Computed values

r2SCAN+rVV10 gives monoclinic BaSr2I6 [C2/c, No. 15] a calculated E_gap of 4.44 eV. r²SCAN predicts that tetragonal Mg4Cd2N [I41/amd, No. 141] has a calculated E_gap of 0.00 eV. HSEsol gives orthorhombic InS [Pnnm] a calculated E_gap of 2.04 eV. In the lab, it shows a band gap of 2.07 eV (β, orthorhombic, indirect). HSE06 gives orthorhombic Nd2GaTe [Cmcm, No. 63] (remark: 4f levels left out) a calculated E_gap of 0.00 eV. HSE06 predicts that perovskite NdScO3 (remark: 4f levels left out) has a calculated E_gap of 6.16 eV. Measurements on NdScO3 (Pnma) find an optical gap of 5.52 eV (extrapolated as a direct edge, at an unstated temperature, by spectroscopic ellipsometry, on a film). r²SCAN predicts that monoclinic BaMg3Sn9 [C2/m, No. 12] has a calculated E_gap of 0.00 eV. HSE06 predicts that hexagonal Ga4GeC4 [P63mc, No. 186] has a calculated E_gap of 1.50 eV. HSE06 predicts that rhombohedral As2Te2S [R-3m, No. 166] has a calculated E_gap of 1.02 eV. HSE06 predicts that bixbyite In2O3 [Ia-3, No. 206] has a calculated E_gap of 2.63 eV. Measurements on it find a band gap of 2.8 eV (cubic). HSE06 predicts that cubic Tl3LaO6 [Ia-3, No. 206] has a calculated E_gap of 1.32 eV. GW (G0W0 from r2SCAN) gives Nowotny–Juza LiZnP (start: r²SCAN) a calculated E_gap of 2.10 eV. Experiment gives it a band gap of 2.04 eV (optical measurement at room temperature). HSE06 predicts that triclinic NaErP2S6 [P-1, No. 2] (remark: 4f levels left out) has a calculated E_gap of 3.58 eV.